DFT results

crystal	symmetry	case	method	remark	volume [Å³ per atom]	measured
B2 NiTi	Pm-3m	at 16 GPa	GGA-PBEsol	-	12	NiTi (P21/m) at ambient pressure: volume 13.69 Å³/atom (diffraction)
C6H3Cl2NO2	P2_1/m	external pressure of 4 GPa	PET-OMat-S+D3(BJ) (machine-learned potential)	-	10	C6H3Cl2NO2 (P21/m) at ambient pressure: volume 13.26 Å³/atom (293 K, diffraction)
LuVPO	Pmma	-	GGA-PBEsol	-	16	-
Al4CuAg3	Pmmm	-	EAM (force field)	-	16	-
C20H8N2S4	P2_1	-	r2SCAN+D3(BJ)	doubtful: it relaxed to a cell whose proportions differ from the given one's by over 8%	12	volume 12.16 Å³/atom (298 K, diffraction)
Ag2Sr2SeTeF2	Cm	-	r²SCAN	-	21	-
AlGa4P2As3	Imm2	under biaxial strain of -2.4% in the (010) plane	r²SCAN	-	21	-
Si2C3	R3m	at 4 GPa	r2SCAN+rVV10	doubtful: the cell's symmetry or starting geometry may have kept it from a lower structure	9	-
Zn3BeS4	P-43m	-	HSEsol	-	18	-
BiTi7	I4/mmm	-	GGA-PBEsol	-	18	-
chalcopyrite CGSe	I-42d	-	r²SCAN	-	22	volume 21.76 Å³/atom (293 K, diffraction)
SnIn2AgAu2	R3m	under biaxial strain of -2.4% in the (0001) plane	GGA-PBEsol	-	22	-
Sn2MgSb2	R-3m	-	OFR2	-	28	-
Pb2MgCdSn2Se6	C2	-1.5% biaxial strain in the (010) plane	GGA-PBEsol	-	25	-
VNb5HfN7	I4mm	-	r²SCAN	-	11	-
Mo2Co4NbTa	P-4m2	-	GGA-PBEsol	-	13	-
TaTi3C3	Cmcm	under biaxial strain of -0.8% in the (010) plane	PET-MAD-S 1.6 (machine-learned potential)	-	12	-
VMnCoPd	Pmmm	-	LDA	doubtful	12	-
Mo7Hf	P4/mmm	-	r²SCAN	-	16	-
Ni2CrHg5O8	P4/mmm	-	GGA-PBEsol	doubtful: it relaxed to a cell whose proportions differ from the given one's by over 8%	13	-
RhFe2Cr	I4/mmm	-	r²SCAN	doubtful	13	-
HgK4P2	R-3m	under biaxial strain of -0.5% in the (11-20) plane	GGA-PBEsol	-	35	unstrained HgK4P2 (R-3m): volume 35.78 Å³/atom (diffraction)
Zn7Ru	Fm-3m	-	r²SCAN	-	14	-
NiPd3PtFe5	P4mm	-	GGA-PBEsol	-	13	-
NiAs-type MoN	P63/mmc	at 1.5 GPa	PET-OMat-S (machine-learned potential)	-	10	MoN (P63mc) at ambient pressure: volume 10.01 Å³/atom (diffraction)
In3GaP2As2	Cmm2	-	GGA-PBEsol	-	25	-
langasite-type Fe3Sr3Si2SbO14	-	parallel spin configuration	GGA-PBEsol	-	13	-
Zn3NaCsO4	Cm	-	r²SCAN	-	14	-
Pt5Yb	Cm	under biaxial strain of +2% in the (001) plane	SevenNet-l3i5 (machine-learned potential)	doubtful: the cells may differ in a second way, such as a distortion that only some of them made, so their differences needn't come from the stated change	18	-
KAlTe2	C2/c	-	r²SCAN	-	37	-
InAlZnS2Te2	C2	-	r²SCAN	-	28	-
C18H10Cl2P2O4	P2_1/c	-	r2SCAN+D3(BJ)	-	11	-